DFT results

| crystal | space group | theory | volume [Å³/atom] | observed |
|---|---|---|---|---|
| Nb₆O₁₃ | C2/m | r²SCAN | 13.7 | - |
| potassium tellurate(IV) | P-3 | GGA-PBE | 21.4 | volume 20.11 Å³/atom (diffraction) |
| Si₃P₅H₇ | P1 | r²SCAN | 18.6 | - |
| ThPdSn | P6₃mc | r²SCAN | 24.5 | - |
| MnSnAs₂ | Pna2₁ | GGA-PBEsol | 25.1 | - |
| Tm₂Lu₄S₉ | P1 | r²SCAN | 24.1 | - |
| Gd₂ReC₂ | Pnma | r²SCAN | 17.1 | - |
| LuWO₄Cl | C2/m | GGA-PBE | 17.4 | - |
| Pt2COCl4 | P-1 | r2SCAN+D4 | 22.7 | - |
| orthorhombic caesium tin bromide | - | r²SCAN | 39.1 | - |
| HfFeSi | P-62m | r²SCAN | 14.8 | - |
| BaZnSbH | P3m1 | GGA-PBE | 23.8 | - |
| CsNiMoCl₆ | P-6m2 | r2SCAN+U+rVV10 | 29.7 | - |
| TiNb₂MoN₄ | R-3m | GGA-PBE | 10.3 | - |
| Cs₃I₂Cl₃ | P4/mmm | r2SCAN+rVV10 | 44.9 | - |
| HfFeIr₂ | Fm-3m | r²SCAN | 15.5 | - |
| Li₄₇N₁₁Te₇ | P1 | r²SCAN | 12.8 | - |
| Au₃Tl₂In | P6₃/mmc | r²SCAN | 22.4 | - |
| NSO₃F₃ | R3 | r2SCAN+D4 | 14.0 | - |
| CsTiF₄ | Imma | r²SCAN | 19.5 | CsTiF4 (P4/nmm): volume 16.91 Å³/atom (diffraction) |
| TlLuSe₂ | R-3m | r2SCAN+rVV10 | 27.4 | - |
| K₂MgCrCl₆ | I4/mmm | r2SCAN+U+rVV10 | 24.4 | - |
| metaboric acid | P3₁ | r²SCAN | 6.7 | HBO2 (P21/c): volume 8.87 Å³/atom (diffraction) |
| Ag3FeCl6 | P-31c | r2SCAN+rVV10 | 22.0 | - |
| cubic tripotassium bismuthide | - | r²SCAN | 39.8 | K3Bi (P63/mmc): volume 45.17 Å³/atom (diffraction) |
| Li4EuP2 | R-3m | r²SCAN | 17.2 | - |
| CsTlTiO3 | P21/m | HSEsol | 19.6 | - |
| CsNbN₂ | Fd-3m | r²SCAN | 22.0 | - |
| Ca₃Mn₅O₁₂ | R3 | r²SCAN | 10.1 | - |
| LiNiGaF₆ | P4₂nm | r²SCAN | 10.5 | - |
| BiGaO₃ | R3c | HSE06+D3 | 11.7 | - |
| half-Heusler ZrPdSn | - | GGA-PBE | 21.8 | volume 21.05 Å³/atom (diffraction) |